Calculated properties

Q: What does PBEsol+D3(BJ) give for AgAlSSe (Cc) (+0.75% biaxial strain in the (010) plane)?
A: The calculated smallest direct gap is 1.514 eV.

Experimentally, unstrained MgSiO3 (Pbca) has a volume of 10.39 Å³/atom (diffraction).
Task: estimate the PET-MAD-S 1.6 (machine-learned potential) result for MgSiO3 (C2/m) (+1.5% biaxial strain in the (001) plane).
Answer: volume 10.2 Å³/atom